DFT results

* Ta3W3N4 (space group P4mm), +0.75% uniaxial strain along [001]: DFT (r2SCAN) mean atomic volume 11.7 Å³/atom
* copper aluminum diselenide (CuAlSe2) (space group Amm2): WC electronic DOS in a window of about ±0.2 eV centered on the Fermi energy 0.198 states/eV per atom, mean Fermi velocity ⟨vF⟩ 8.484 10⁵ m/s
* MnPtTe2 (space group Pmma), +2% uniaxial strain along [100]: DFT (PBE) calculated energy band gap 0.00 eV
* ordered W0.75Mo0.25S2 (space group Imm2), +2% uniaxial strain along [100]: vdW-DF-cx calculated energy band gap 0.80 eV [measured: W0.75Mo0.25S2 (alloy, P63/mmc): band gap 2.27 eV (1 layer, 300 K, scanning tunnelling spectroscopy)]
* ordered GaP0.5As0.5 (space group P3m1): DFT (PBEsol) shear modulus (VRH average) 47.27 GPa, VRH Young's modulus 117.7 GPa, C11 146.4 GPa, C12 48.98 GPa, C13 32.41 GPa
* GeIn2O7Si (space group Cm), -2% biaxial strain in the (001) plane: DFT (PBEsol) longest Si bond length in the first coordination shell 1.658 Å, εzz (z normal to the (001) plane) 2.045 %
* B2CdO6Zr (space group R-3), +1% biaxial strain in the (0001) plane: DFT (PBE) εzz (z normal to the (0001) plane) -1.162 %
* TiRu3CN3 (space group P3m1): DFT (PBE) formation enthalpy 0.18 eV/atom
* AlAsIn2P2 (space group P3m1): HSE03 calculated minimum direct band gap 1.247 eV
* AuScSSe (space group P3m1): PBE+D3(BJ) mean atomic volume 23.6 Å³/atom
* BaCaFeNbO6 (space group F-43m), on the lattice of SrCaFeNbO6: revPBE magnetization M 0.10 μB per atom
* Be4CdS3Se2 (space group R3m): DFT (r2SCAN) crystallographic density Dx 3.820 g/cm^3, mean nearest-neighbour distance 2.164 Å, unit-cell parameter a 3.644 Å, c lattice constant 45.64 Å, average of the 4 shortest interatomic distances from the Be site 2.197 Å
* C2N3Ti5 (space group R-3m): GFN1-xTB (tight binding) mean atomic volume 9.5 Å³/atom
* BrCsI2Pb (space group P4/mmm): revPBE calculated energy band gap 1.17 eV
* C2Ge2PbSi3 (space group Cmm2), -3% uniaxial strain along [001]: DFT (PBE) electronic DOS in a window of about ±0.2 eV centered on the Fermi energy 0.311 states/eV per atom, energy difference ΔE with respect to the unstrained lattice 4.333 meV/atom, uniaxial tensile stress (negative in compression) -2.717 GPa
* Si5Sn (space group P3m1), -2.4% biaxial strain in the (0001) plane: DFT (PBEsol) energy difference ΔE with respect to the unstrained lattice 13.57 meV/atom, half-trace of the in-plane stress tensor (compression negative) -3.962 GPa
* Al2S2Te (space group I4_1md), on the lattice of Ga2S2Te: DFT (r2SCAN) mean nearest-neighbour distance 2.340 Å, average of the 4 shortest interatomic distances from the Al site 2.370 Å
* ordered V3Sn0.5Ge0.5 (space group Pm-3), -1.5% biaxial strain in the (001) plane: DFT (PBE) crystallographic density Dx 7.264 g/cm^3, mean nearest-neighbour distance 2.404 Å, shortest V–neighbor distance in the first coordination shell 2.228 Å, longest V bond length in the first coordination shell 3.022 Å, εzz (z normal to the (001) plane) 1.560 %
* hcp iridium, +2% biaxial strain in the (0001) plane: DFT (r2SCAN) frequency of the lowest Γ-point optical mode (negative values denote imaginary frequencies) 123.4 cm-1
* ordered Ga1.5Al0.5O3 (space group Cm), -1.6% biaxial strain in the (100) plane: DFT (PBE) unit-cell parameter a 12.58 Å, length of lattice vector b 3.007 Å, c lattice constant 5.734 Å, crystallographic density Dx 5.215 g/cm^3, mean nearest-neighbour distance 1.845 Å, shortest Ga–neighbor distance in the first coordination shell 1.835 Å
* Ba3O9Ti2Zr (space group P4mm), +2% biaxial strain in the (001) plane, other dimensions held: SCAN calculated minimum direct band gap 2.257 eV
* GeHf2O8Si (space group I-4): DFT (PBE) (remark: doubtful) hole effective mass (harmonic mean over directions) 1.469 m₀
* Cu2NbO6Ta (space group R32): DFT (LDA) (remark: doubtful) hole effective mass (harmonic mean over directions) 2.827 m₀
* InN3Sc2 (space group Immm): DFT (PBE) unit-cell parameter a 3.250 Å, length of lattice vector b 4.583 Å, c lattice constant 9.675 Å, crystallographic density Dx 5.687 g/cm^3, mean nearest-neighbour distance 2.244 Å, shortest In–neighbor distance in the first coordination shell 2.291 Å